Simulation summary

[hybrid DFT (HSE06)] Bi4TeS5 [C2/m]: calculated smallest direct gap = 1.03 eV, calculated band-gap energy (incl. SOC) = 0.31 eV, calculated direct band gap with SOC = 0.31 eV
[DFT (r2SCAN)] Ti(PO4)F [C2/c]: calculated smallest direct gap = 3.13 eV
[hybrid DFT (HSE06)] C11H12O7S [P21/m]: calculated smallest direct gap = 4.53 eV, calculated band-gap energy (incl. SOC) = 4.49 eV
[hybrid DFT (HSE06)] Cs2TlAgCl6 [Fm-3m]: calculated smallest direct gap = 0.67 eV, calculated band-gap energy (incl. SOC) = 0.66 eV, calculated direct band gap with SOC = 0.66 eV [experimental value: band gap 2.0 eV]
[hybrid DFT (HSE06)] NaLiGe2F6 [C2/c]: calculated smallest direct gap = 5.11 eV, calculated band-gap energy (incl. SOC) = 5.06 eV
[hybrid DFT (HSE06)] AgMgRuF6 [P-31c]: calculated smallest direct gap = 2.65 eV
[GW (G0W0@r2SCAN)] SrTe3O8 [P42/m]: calculated smallest direct gap = 4.35 eV, spectral weight of the quasiparticle peak at the VBM = 0.78, Z(CBM) = 0.81, calculated band-gap energy (incl. SOC) = 4.26 eV, calculated direct band gap with SOC = 4.31 eV
[hybrid DFT (HSE06)] CoTa2S6 [C2/m]: calculated smallest direct gap = 0.51 eV, calculated band-gap energy (incl. SOC) = 0.45 eV
[hybrid DFT (HSE06)] CaCo4O8 [C2/m]: calculated smallest direct gap = 2.48 eV
[hybrid DFT (HSE06)] LiBa4CuO4(CO3)2 [I-42m]: calculated smallest direct gap = 3.43 eV, calculated band-gap energy (incl. SOC) = 2.69 eV
[hybrid DFT (HSE06)] Pb2Np3S8 [C2/m]: calculated smallest direct gap = 1.93 eV
[hybrid DFT (HSE06)] BaAc2ZnO5 [I4/mcm]: calculated smallest direct gap = 5.00 eV, calculated band-gap energy (incl. SOC) = 4.81 eV, calculated direct band gap with SOC = 4.86 eV
[hybrid DFT (HSE06)] CaGa2S4 (calcium thiogallate) [Cccm]: calculated smallest direct gap = 3.92 eV, calculated band-gap energy (incl. SOC) = 3.78 eV [experimental value: CaGa2S4 (orthorhombic, Fddd): band gap 4.2 eV]
[hybrid DFT (HSE06)] Rb2MgNp3O12 [R-3m]: calculated smallest direct gap = 2.88 eV
[r2SCAN+rVV10] Tl2UOF5 [I4mm]: calculated smallest direct gap = 1.97 eV, calculated band-gap energy (incl. SOC) = 1.58 eV
[hybrid DFT (HSE06)] C17H20N2O [P1]: calculated smallest direct gap = 4.49 eV, calculated band-gap energy (incl. SOC) = 4.42 eV